Computed values

Compound & Space group & Case & Theory & Remark & Result & observed \\
\hline
ferroelectric LiTaO$_3$ & - & - & PBEsol-1/2 & - & PBEsol-1/2 band gap indirectness (E$_{dir}$ − E$_g$) 0.02 eV & - \\
monoclinic Bi$_{24}$WSb$_7$Te$_{48}$ & #8 & - & r²SCAN+rVV10 & - & compression modulus 25 GPa & - \\
(311) full-Heusler Ni$_2$TiIn surface & - & spin-unpolarized & DFT (PBEsol) & - & vacuum work function 4.14 eV & - \\
Ba3V2O8 & R-3m & - & r2SCAN meta-GGA & - & calculated energy band gap 4.18 eV & band gap = 3.57 eV (powder, UV-vis diffuse reflectance) \\
triclinic Ag$_{16}$Cd$_7$Ge$_8$IrTe$_8$Se$_{24}$ & #1 & - & r²SCAN+rVV10 & the magnetic order is undecided & maximum local magnetic moment 0.39 μB; net magnetization 0.00 T; FM stabilisation energy against the most favourable competing order -4 meV per magnetic atom & - \\
(10$\bar{1}$0) 2H-CuAlO$_2$ surface & - & - & PET-MAD & - & ΔE$_{ads}$ of undissociated NH$_3$ (relaxed and computed with an ML potential) -0.98 eV & - \\
Ca2Ir2Al & C2/c & (11-1) surface & PET-MAD, on structures that it relaxed and DFT didn't & on (11−1) & H$_2$ dissociation barrier starting from the gas-phase molecule, with energies and relaxed structures from a machine-learned interatomic potential 0.00 eV & - \\
(114) tetragonal PbMg$_7$Hg$_4$Zn$_4$S$_{16}$ surface & #82 & - & r2SCAN meta-GGA & - & surface energy per unit area 0.44 J/m^2 & - \\